First-principles data

[DFT-r2SCAN] Nb5Ru (Cmmm, No. 65): formation enthalpy = -0.2 eV/atom
[DFT-r2SCAN] ThCu3 (Cmcm, No. 63): density = 10.36 g/cc, energy above the convex hull of competing phases = 10 meV/atom, cohesive energy = 4.55 eV/atom, total DOS at the Fermi energy = 0.57 per eV per atom
[DFT-r2SCAN] SrCaTi2O6 (Pmc21), (201) surface: specific surface energy = 1.3 J/m²
[r²SCAN+rVV10] (1-20) Ca35PtN12Te18 surface (P1, No. 1): specific surface energy = 0.7 J/m²
[HSE06+D3] ZrTe2Br2 (C2/m, No. 12): formation enthalpy = -1.1 eV/atom
[r²SCAN+U+rVV10] Mn3Ga2O8 (C2/m, No. 12): formation enthalpy = -2.0 eV/atom
[r²SCAN, quasi-harmonic to first order] Heusler Ru2MnSi: direction-averaged linear expansion coefficient αL(300 K) computed with the r2SCAN functional = 7.5 ×10⁻⁶ K⁻¹, mean linear CTE (300–1000 K, r2SCAN) = 8.1 ×10⁻⁶ K⁻¹, Grüneisen γ (300 K, r²SCAN) = 1.91, thermal pressure coefficient αK_T at 300 K calculated with r²SCAN = 5.64 MPa/K
[optB86b-vdW] holmium oxide fluoride (R-3m, No. 166): density = 8.58 g/cc, energy above the convex hull of competing phases = -27 meV/atom; vs experiment: HoOF (phase not stated): density 8.4 g/cm³
[DFT-r2SCAN] Ca2Ni4Ge3P (P4mm): lowest antisite pair formation energy = 1.43 eV
[DFT-r2SCAN] PtTl (P6/mmm): computed bandgap energy = 0.0 eV
[DFT-r2SCAN] (010) Sc3AuN surface (Imma, No. 74): specific surface energy = 1.5 J/m²
[r²SCAN+rVV10] thallic chloride (C2/m, No. 12), treated as non-magnetic: cell volume per atom = 28 Å^3/atom
[the study of a defect (r²SCAN, against HSE06's band edges)] MgCdSi2As4 (I-4, No. 82), nickel dopant on a silicon site (NiSi): ΔEf of the defect at midgap under optimal growth conditions for its formation = 1.76 eV, E_form (lowest-energy defect site, midgap EF, growth conditions favouring the defect) = 1.76 eV
[revTPSS] gamma titanium monoaluminide: total magnetic moment per atom = 0.0 μB/atom
[r²SCAN, against HSE06's band edges] Rb2LiVO4 (Cmc21), interstitial H: donor ionization energy ΔED from the conduction band edge = 1.82 eV, energy separation between the deepest defect level and the nearest band edge = 1.82 eV, acceptor charge transition level referenced to the VBM = 4.25 eV, E_f(H_i⁺) at the VBM referenced to H2(g) = -1.60 eV
[the study of doping limits (r²SCAN, against HSE06's band edges)] PbSbO2I (Cmcm, No. 63): n-type doping limit (E_CBM − EF) = 0.81 eV, VBM-referenced Fermi energy at the hole-doping limit = 0.72 eV
[DFT-r2SCAN] Pd5TlSb3 (Cmcm), (010) surface: specific surface energy = 0.7 J/m²
[r²SCAN+rVV10] KAg2SbS4 (P3221, No. 154): formation enthalpy = -0.5 eV/atom
[DFT-r2SCAN] Cu4In3AlSe8 (P1, No. 1): G-modulus = 25 GPa, elastic modulus = 67 GPa
[r²SCAN+rVV10] Th2S3-type dititanium trioxide: incompressibility = 265 GPa; vs experiment: bulk modulus 296 GPa (powder, synchrotron X-ray diffraction in a diamond anvil cell)
[r²SCAN+rVV10] (0001) NaNdS2 surface (R-3m, No. 166): specific surface energy = 0.6 J/m²
[DFT-r2SCAN] Zr3GaC2 (P63/mmc): total magnetic moment per atom = 0.0 μB/atom
[RPBE] (100) AgIrTe4 surface (P2/m, No. 10): OH adsorption energy (RPBE) = 0.46 eV, OOH adsorption energy (RPBE) = 3.77 eV, E_ads(OH) − E_ads(OOH) (RPBE) = -3.314 eV
[DFT-r2SCAN] Mn5Al (Cmmm): density = 6.05 g/cc, energy above the convex hull of competing phases = 24 meV/atom, cohesive energy = 3.39 eV/atom, total DOS at the Fermi energy = 0.63 per eV per atom